DFT results

Q: What does r²SCAN give for MoY6O12 [R-3] (non-spin-polarized)?
A: The calculated minimum direct band gap is 2.69 eV.

Q: What does HSE06 give for yttrium gallium garnet (Y3Ga5O12)?
A: The calculated minimum direct band gap is 5.36 eV, the calculated E_g (with SOC) is 5.35 eV, the crystal density is 5.79 g/cm^3 and the formation energy with respect to competing phases is -49 meV/atom.
In experiments on Y3Ga5O12 (Ia-3d), the band gap is 6.6 eV (garnet, 298 K), the optical gap is 5.93 eV (8 K, host exciton peak) and the density is 5.79 g/cm³ (single crystal).

Q: What does HSE06 give for chalcopyrite magnesium germanium phosphide?
A: The calculated minimum direct band gap is 2.11 eV.
In the lab, MgGeP2 (sphalerite, F-43m) shows a band gap of 2.0 eV.

Task: estimate the HSE06 result for Au2(SeO3)2(SeO4) [Cmc21].
Answer: calculated minimum direct band gap 2.81 eV and calculated E_g (with SOC) 2.78 eV

Task: estimate the HSE06 result for Hf3Ba4O10 [I4/mmm].
Answer: calculated minimum direct band gap 5.29 eV, calculated E_g (with SOC) 5.16 eV, crystal density 7.88 g/cm^3 and formation energy with respect to competing phases 0 meV/atom

Q: What does HSE06 give for stibioclaudetite (SbAsO3)?
A: The calculated minimum direct band gap is 4.59 eV.

Task: estimate the HSE06 result for BeCdSe2 [Pna2_1].
Answer: calculated minimum direct band gap 2.87 eV and calculated E_g (with SOC) 2.74 eV

Task: estimate the PBE0 result for Zr7TiP16O56 [P-1].
Answer: calculated minimum direct band gap 5.70 eV, crystal density 2.91 g/cm^3 and formation energy with respect to competing phases 10 meV/atom

Q: What does HSE06 give for Pt4SeS3 [P-4m2]?
A: The calculated minimum direct band gap is 1.58 eV.

Task: estimate the HSE06 result for lithium metaarsenate [C2/c].
Answer: calculated minimum direct band gap 5.43 eV

Task: estimate the HSE06 result for WMg3O6 [R-3].
Answer: calculated minimum direct band gap 4.91 eV and calculated E_g (with SOC) 4.74 eV

Q: What does HSE06 give for Lu4Sr3O9 [R32]?
A: The calculated minimum direct band gap is 4.71 eV.

Task: estimate the HSE06 result for pyrochlore calcium pyrotantalate.
Answer: calculated minimum direct band gap 3.85 eV, crystal density 6.48 g/cm^3 and formation energy with respect to competing phases 14 meV/atom

Q: What does HSE06 give for AgLiCl4 [C2/c]?
A: The calculated minimum direct band gap is 1.81 eV.

Q: What does HSE06 give for ZnCu2SiTe2Se2 [C2]?
A: The calculated minimum direct band gap is 1.47 eV.

Task: estimate the HSE06+D3 result for GeSb2Te4 [R-3m].
Answer: calculated minimum direct band gap 0.18 eV, calculated E_g (with SOC) 0.00 eV, crystal density 6.78 g/cm^3 and formation energy with respect to competing phases 0 meV/atom
As measured, GeSb2Te4 (R-3m) has a density of 6.467 g/cm³ (stable, layered, calculated from lattice parameters).